{"formula": "Ag1 Cu1 Ti1", "sg": "I4mm", "xc": "SevenNet-l3i5 (machine-learned potential)", "remark": "without LO-TO splitting", "top optical phonon [cm⁻¹]": 235}
{"formula": "Au3 Ca2 Si1", "sg": "R3̄m", "xc": "DFT (r2SCAN)", "remark": "without LO-TO splitting", "top optical phonon [cm⁻¹]": 234}
{"formula": "ZnCd3SSe2Te", "sg": "Cm", "case": "+3% uniaxial strain along [010]", "xc": "Stillinger-Weber (force field)", "remark": "without LO-TO splitting", "top optical phonon [cm⁻¹]": 392}
{"formula": "ordered In₀.₂₅Al₀.₇₅P₀.₅Sb₀.₅", "sg": "R3m", "xc": "optB88-vdW", "remark": "without LO-TO splitting", "top optical phonon [cm⁻¹]": 418}
{"formula": "Cu1 In1 Mg1 Pt1", "sg": "F4̄3m", "xc": "DFT (r2SCAN)", "remark": "without LO-TO splitting", "top optical phonon [cm⁻¹]": 255}
{"formula": "rhombohedral graphite (C)", "sg": "R-3m", "case": "-2.4% biaxial strain in the (0001) plane", "xc": "rev-vdW-DF2", "remark": "without LO-TO splitting", "top optical phonon [cm⁻¹]": 1703, "measured": "unstrained C (diamond, Fd-3m): highest zone-centre phonon 1332 cm⁻¹ (single crystal, Raman)"}
{"formula": "Cr3Si-type Nb₃Sb", "case": "at 8 GPa", "xc": "DFT (r2SCAN)", "remark": "without LO-TO splitting", "top optical phonon [cm⁻¹]": 263, "measured": "Nb3Sb (Pm-3n) at ambient pressure: highest zone-centre phonon 264.6 cm⁻¹ (single crystal, 33 K, Raman scattering)"}
{"formula": "Ba1 Cd2 S3", "sg": "Immm", "case": "using the BaSr₂S₃ cell parameters", "xc": "HSEsol", "remark": "without LO-TO splitting", "top optical phonon [cm⁻¹]": 224}